| formula | space group | experiment | theory | remark | average volume per atom [Å³ per atom] |
|---|---|---|---|---|---|
| β-Ba2O4Ti | - | volume = 17.61 Å³/atom (diffraction) | r2SCAN | - | 18.0 |
| triclinic O11Pb2Se2V2 | P-1, #2 | volume = 14.04 Å³/atom (293 K, diffraction) | revPBE+D3 | D3 may have made this false | 14.6 |
| clinopyroxene CaMgO6Si2 | - | volume = 10.98 Å³/atom (diffraction) | HSE06+D3 | - | 10.7 |
| orthorhombic CdCsDySe3 | Cmcm, #63 | volume = 31.00 Å³/atom (153 K, diffraction) | LAK | - | 33.0 |
| orthorhombic KO6Te2Y | Pnma, #62 | volume = 17.39 Å³/atom (298 K, diffraction) | r²SCANh | - | 17.5 |
| cubic Pt | Fm-3m, #225 | volume = 15.09 Å³/atom (diffraction) | r²SCANh | - | 15.2 |
| monoclinic Ag7P3PbS12 | P21/c, #14 | volume = 21.37 Å³/atom (293 K, diffraction) | PBE | it relaxed far from the starting structure | 23.0 |
| WB4 | P63/mmc | - | revPBE+D3 | - | 8.0 |
| 1T-Te2Ti | P-3m1, #164 | volume = 26.76 Å³/atom (diffraction) | OFR2 | - | 26.8 |
| tetragonal BaO2 | I4/mmm | volume = 16.52 Å³/atom (diffraction) | r²SCAN+D3 | - | 16.4 |
| cubic Al2FeO4 | Fd-3m, #227 | volume = 9.69 Å³/atom (diffraction) | revTPSS | - | 9.7 |
| hcp Hf | - | volume = 22.35 Å³/atom (diffraction) | r²SCAN, at 300 K with vibrations | - | 22.5 |
| cubic O8Te3Zr | Ia-3, #206 | volume = 15.06 Å³/atom (293 K, diffraction) | LDA | - | 13.9 |
| rock-salt BaSe | Fm-3m, #225 | volume = 35.94 Å³/atom (diffraction) | r²SCAN-L | - | 36.3 |
| rhombohedral AgBiP2Se6 | R-3, #148 | volume = 25.30 Å³/atom (293 K, diffraction) | r²SCAN0 | - | 27.2 |
| B1 AgF | - | volume = 14.89 Å³/atom (diffraction) | vdW-DF3-opt2 | - | 15.0 |
| trigonal CaI2 | P-3m1, #164 | - | r²SCAN+D4 | - | 41.1 |
| MnPSe3 | R-3 | - | optB88-vdW | - | 23.6 |
| hexagonal La2O2S | - | volume = 19.70 Å³/atom (diffraction) | revTPSS | - | 19.7 |
| rhombohedral BiS2Tl | R-3m, #166 | volume = 26.59 Å³/atom (295 K, diffraction) | vdW-DF-cx | - | 26.5 |
| cubic Ba4NaO12Sb3 | Im-3m, #229 | volume = 14.18 Å³/atom (298 K, diffraction) | LDA | - | 13.7 |
| kesterite Cu2ZnGeS4 | I-4 | - | r2SCAN | - | 18.6 |
| C15 ZrMo2 | Fd-3m | volume = 18.20 Å³/atom (diffraction) | revTPSS | - | 18.0 |
| tetragonal MoO5V | P4/n, #85 | volume = 13.30 Å³/atom (diffraction) | SCAN | - | 13.1 |